Simulation summary

## NbSSe (space group Pm), point defect H_i×, 36-atom cell, from the pure elements
PET-MAD-S 1.6 (machine-learned potential) results
remark: doubtful: it includes the strain energy of another functional's geometry
formation energy: -0.29 eV

## MgCdSeS (space group Cm)
DFT (LDA) results
cell volume per atom: 25.0 Å^3/atom

## Al2SSe (space group P-6m2), point defect Al_S×, 72-atom cell, from the pure elements
PBE+D3(BJ) results
formation energy: 4.68 eV

## 3R-MoSe2 (space group R3m), sheet, 1 layer
rev-vdW-DF2 results
remark: doubtful
CBM effective mass: 0.55 m0

## beta-lithium aluminide(110) surface, 11.2 Å film
DFT-PBE results
electronic density of states near the Fermi level (within about 0.2 eV): 0.242 states/eV per atom

## AlB2-type scandium diboride (space group P6/mmm)
MACE-MPA-0 (machine-learned potential) results
heat of formation: -0.86 eV atom⁻¹
observed: formation enthalpy -63.3 kcal/mol (298 K)

## Zr2CS MAX phase (space group P63/mmc), neutral C vacancy, 32-atom cell, from the pure elements
DFT-r2SCAN results
formation energy: 3.47 eV

## Ni5Pt (space group Pmmm)
DFT-PBE results
cell volume per atom: 11.8 Å^3/atom

## YPbPS (space group P4/mmm)
DFT-PBEsol results
electronic density of states near the Fermi level (within about 0.2 eV): 0.070 states/eV per atom
Hill shear modulus: 42.99 GPa
Young's modulus (Voigt–Reuss–Hill average): 108.5 GPa
single-crystal elastic constant C11: 140.2 GPa
single-crystal elastic constant C12: 74.84 GPa
single-crystal elastic constant C13: 21.14 GPa

## AlAs2In2Sb (space group Imm2), point defect V_Sb×, 30-atom cell
PBEsol0 results
calculated maximum gap around the Fermi energy: 0.811 eV
calculated energy separation between the highest filled and lowest empty states: 0.538 eV
total spin magnetic moment of the cell: 1 μ_B
maximum local spin moment: 0.042 μ_B

## AlAsGa2P2 (space group P3m1), point defect Al_Ga× (next to 3 As and 1 P), 24-atom cell
HSE06@PBE results
calculated maximum gap around the Fermi energy: 1.985 eV
calculated energy separation between the highest filled and lowest empty states: 1.985 eV

## SnSO (space group Pna21)
DFT-PBE results
mean S–neighbor distance (3 nearest neighbors): 2.557 Å

## brizziite (sodium antimonate), (11-20) surface, 8.0 Å film
DFT-r2SCAN results
ionization energy: 7.20 eV

## hafnium ditelluride (space group P-3m1), point defect In_Hf, 1 in 9
DFT (LDA) results
remark: doubtful: it includes the strain energy of another functional's geometry
substitution energy: 2.63 eV

## vulcanite (copper(II) telluride) (space group Pmmn), two-dimensional (2D) nanosheet, 1 layer
PBE+D3(BJ) results
cleavage energy: 0.55 J/m2

## cubic sodium selenoantimonate
PET-OMat-S (machine-learned potential) results
heat of formation: -0.73 eV atom⁻¹

## C3Ta2V, slab model of the (001) surface, about 14 Å thick ({110} on the underlying cubic axes), with Nb for the outermost Ta
DFT-PBE results
mean nearest-neighbor separation: 2.134 Å
thickness between the outermost atoms: 12.33 Å
nearest-neighbour distance from a substitution site to the rest of the slab: 2.068 Å

## alpha-stannous oxide, two-dimensional (2D) nanosheet, 3 layers
RPBE+D3 results
ionization energy: 4.18 eV
observed: SnO (P4/nmm): ionisation energy 4.65 eV (film, p-type, measured in air, photoelectron spectroscopy in air)

## AlGaLi2O4(010) surface (space group C2/m), 4.3 Å film
revPBE+D3(BJ) results
calculated direct band gap: 1.972 eV

## HfIrSi2(100) surface (space group Pmn21), 4.0 Å film
DFT-PBE results
electronic density of states near the Fermi level (within about 0.2 eV): 0.623 states/eV per atom

## HfMoN2 (space group P-6m2)
DFT-PBEsol results
a-axis lattice constant: 2.929 Å
unit-cell parameter c: 5.778 Å
volumetric mass density: 11.70 g/cm3
mean nearest-neighbor separation: 2.189 Å
mean Hf–neighbor distance (6 nearest neighbors): 2.298 Å

## IrCS4 (space group P21/c)
DFT-PBEsol results
remark: without LO-TO splitting
highest phonon wavenumber at q = 0 (without LO–TO splitting): 1431 cm^-1

## MoN2W(11-20) surface (space group P3m1), 7.3 Å film
PET-MAD-S 1.6 (machine-learned potential) results
surface energy γ: 1.44 J/m2

## Cd5S3Se2 (space group R3m), point defect Sb_Se (site 1 of 2), 16.7% Sb
DFT (LDA) results
remark: doubtful
total spin magnetic moment of the cell: 0.000 μ_B
maximum local spin moment: 0.000 μ_B

## rutile titania(100) surface, 13.8 Å film
DFT-PBEsol results
surface energy γ: 0.82 J/m2
observed: TiO2 (rutile, P42/mnm): mean surface energy 2.2 J/m² (anhydrous surface)

## AlCu2InO4 (space group P-3m1), (11-20) surface, 4.7 Å film
DFT-r2SCAN results
electron affinity: 3.94 eV

## BiGeSbTe4 (space group R3m), two-dimensional (2D) nanosheet, 1 layer
DFT-HSE06 results
remark: doubtful
electron affinity: 4.02 eV

## TiMoN2 (space group P-6)
DFT-r2SCAN results
electronic density of states near the Fermi level (within about 0.4 eV): 0.282 states/eV per atom

## magnesium scandium selenide (space group I41/amd)
revPBE results
calculated maximum gap around the Fermi energy: 1.131 eV
calculated energy separation between the highest filled and lowest empty states: 1.131 eV
observed: MgSc2Se4 (Fd-3m): optical gap 2.3 eV (a weak edge, below a stronger one near 2.8 eV, at 295 K, from a Tauc plot of absorption, on a powder)

## O8ScTa2Y (space group P1)
DFT-PBE results
remark: doubtful: it includes the strain energy of another functional's geometry
heat of formation: -3.16 eV atom⁻¹

## Fe2Co3Ni3 (space group Pmmm)
EAM (force field) results
Hill shear modulus: 60.42 GPa
Young's modulus (Voigt–Reuss–Hill average): 161.1 GPa

## tantalum(V) oxide(010) surface (space group Pmmn), 6.6 Å film
DFT-r2SCAN results
remark: doubtful: it includes the strain energy of another functional's geometry
surface energy γ: 0.89 J/m2